{"formula": "Sc3Zn2In", "sg": "P4/mmm", "xc": "r²SCAN", "electronic DOS in a window of about ±0.4 eV centered on the Fermi energy [states/eV per atom]": 0.662}
{"formula": "monoclinic CdZn3Mn3Sc2", "sg": "#8", "xc": "HSE", "remark": "doubtful: the cell isn't fully relaxed", "E_form [eV atom⁻¹]": 0.5}
{"formula": "ScTaFe4", "sg": "F-43m", "xc": "r²SCAN", "electronic DOS in a window of about ±0.4 eV centered on the Fermi energy [states/eV per atom]": 0.535, "spin polarization ratio near the Fermi energy [%]": 6.33, "maximum spin magnetic moment on a single atom [μB]": 2.445, "measured": "ScTaFe4 (alloy, P63/mmc): ordered moment = 0.32 μB (for Fe, 1.5 K, neutron powder diffraction)"}
{"formula": "Ti4CuNi7Al4", "sg": "P-43m", "xc": "GGA-PBEsol", "electronic DOS in a window of about ±0.4 eV centered on the Fermi energy [states/eV per atom]": 0.717}
{"formula": "rhombohedral NiRhSi4", "sg": "#166", "xc": "OFR2", "electronic DOS in a window of about ±0.2 eV centered on the Fermi energy [states/eV per atom]": 0.183}
{"formula": "CdI2", "sg": "P-3m1", "case": "sheet, 4 layers", "xc": "HSE06+D3", "average nearest-neighbor distance [Å]": 3.001, "thickness excluding van der Waals radii [Å]": 24.42, "average layer spacing d_avg [Å]": 7.003}
{"formula": "trigonal Al3In3As5Sb", "sg": "#156", "case": "neutral As vacancy (site 3 of 5), 36-atom cell, chemical potentials of the pure elements", "xc": "vdW-DF-C09", "remark": "doubtful: it includes the strain energy of another functional's geometry", "ΔEf [eV]": 2.4}
{"formula": "monoclinic ScNa2SbSe4", "sg": "#10", "case": "Sn atom occupying a Sb lattice site, sublattice concentration 1/4", "xc": "TASK", "remark": "doubtful: the moment doesn't fit the electron count, so bands are partly filled on this k-mesh", "net spin magnetization integrated over the cell [μB]": 0.658, "maximum spin magnetic moment on a single atom [μB]": 0.141}
{"formula": "triclinic Nb7B6S", "sg": "#2", "case": "dopants on nearby sites", "xc": "r²SCAN", "electronic DOS in a window of about ±0.4 eV centered on the Fermi energy [states/eV per atom]": 0.357}
{"formula": "YSc2In2N5", "sg": "I4/mmm", "case": "(110) surface, 7.0 Å film", "xc": "r²SCAN", "EA [eV]": 3.3}
{"formula": "orthorhombic Al2In3As4Sb", "sg": "#44", "case": "(010) slab, 6.4 Å slab", "xc": "r²SCAN", "specific surface energy [J/m²]": 0.7}
{"formula": "Lu4Rh7Ge6", "sg": "Im-3m", "case": "neutral Rh vacancy (6-fold site), 34-atom cell, from the pure elements", "xc": "r²SCAN", "ΔEf [eV]": 3.5}
{"formula": "tetragonal CaCs2I4", "sg": "#139", "case": "(100) slab, 15.1 Å slab", "xc": "rev-vdW-DF2", "ionization energy [eV]": 5.5}
{"formula": "tetragonal Al4GaAs2Sb3", "sg": "#119", "case": "(100) slab, 6.3 Å slab", "xc": "HSE", "specific surface energy [J/m²]": 0.7}
{"formula": "γ′-Co3Ta", "case": "vanadium atom occupying a Ta lattice site, sublattice concentration 1/8", "xc": "GGA-PBEsol", "energy of substitution [eV]": 0.4}
{"formula": "Ba8La", "sg": "I4/mmm", "case": "(100) surface, 12.6 Å film", "xc": "r²SCAN+SOC", "remark": "doubtful: it includes the strain energy of another functional's geometry", "specific surface energy [J/m²]": 0.4}
{"formula": "tetragonal Al4Cu2Fe", "sg": "#139", "case": "(101) slab, 3.8 Å slab", "xc": "HSE", "remark": "doubtful: it includes the strain energy of another functional's geometry", "specific surface energy [J/m²]": 1.6}
{"formula": "orthorhombic Pt2LaGe", "sg": "#63", "case": "(001) slab, 12.5 Å slab", "xc": "SCAN+rVV10", "work function [eV]": 3.6}
{"formula": "trigonal CuRh3Fe2", "sg": "#164", "case": "(10-10) slab, 10.8 Å slab", "xc": "MACE-MPA-0 (machine-learned potential)", "specific surface energy [J/m²]": 2.0}
{"formula": "tetragonal AuNiPd2", "sg": "#123", "case": "(110) slab, 3.9 Å slab", "xc": "PBEsol+SOC", "magnetization M [μB/atom]": 0.4}
{"formula": "6H-Ta2Ba4O9", "sg": "#176", "case": "Rb atom occupying a Ba lattice site (site 3 of 3), sublattice concentration 1/8", "xc": "r²SCAN+D3(BJ)", "remark": "doubtful: it includes the strain energy of another functional's geometry", "energy of substitution [eV]": 4.4}
{"formula": "Y2Ag2Mg2Ga", "sg": "Cm", "xc": "DFT-LDA", "remark": "doubtful: it includes the strain energy of another functional's geometry", "energy of mixing ΔE_mix (reference states: Y2Ag2Ga3 and Y2Ag2Mg3, both in space group C2/m) [meV per atom]": 6.301}
{"formula": "Pd3Au3Ag", "sg": "P63/m", "case": "(10-10) surface, 12.9 Å film", "xc": "BEEF-vdW", "electronic DOS in a window of about ±0.2 eV centered on the Fermi energy [states/eV per atom]": 0.579}
{"formula": "monoclinic OsRuTe4", "sg": "#10", "case": "Bi atom occupying an Os lattice site, sublattice concentration 1/4", "xc": "rev-vdW-DF2", "calculated energy separation between the highest filled and lowest empty states [eV]": 0.000}
{"formula": "monoclinic Pt2Co5", "sg": "#12", "case": "(001) slab, 11.4 Å slab", "xc": "GGA-PBEsol", "work function [eV]": 4.7}
{"formula": "triclinic CuMn2As2O8", "sg": "#2", "case": "(001) slab, 12.3 Å slab", "xc": "r²SCAN", "specific surface energy [J/m²]": 0.4}
{"formula": "Sr2MnAsO6", "sg": "I4/m", "xc": "PBEsol+DMFT", "largest screened d-shell local moment in the paramagnetic phase [μB]": 3.773, "largest equal-time local magnetic moment of any d shell [μB]": 3.885}
{"formula": "alpha-cristobalite germanium oxide", "sg": "#92", "case": "neutral Ge vacancy, O-rich case, periodic cell with 24 atoms", "xc": "optB88-vdW", "remark": "doubtful: it includes the strain energy of another functional's geometry", "ΔEf [eV]": 5.5}
{"formula": "Rb2MoWCl12", "sg": "R-3m", "xc": "r²SCAN", "magnetization M [μB/atom]": 0.1}
{"formula": "trigonal Ga9TeSe5S3", "sg": "#157", "case": "middle impurity pair", "xc": "HSE06+D3", "a [Å]": 6.470, "lattice parameter c [Å]": 24.47, "shortest Te–Te distance [Å]": 5.101}
{"formula": "tetragonal Ga3B4P7", "sg": "#119", "xc": "HSE", "E_form [eV atom⁻¹]": -0.3}
{"formula": "Ba4Ag2N", "case": "(010) film, about 12 Å thick (on the ordered crystal's own axes)", "xc": "GAM", "work function [eV]": 2.3}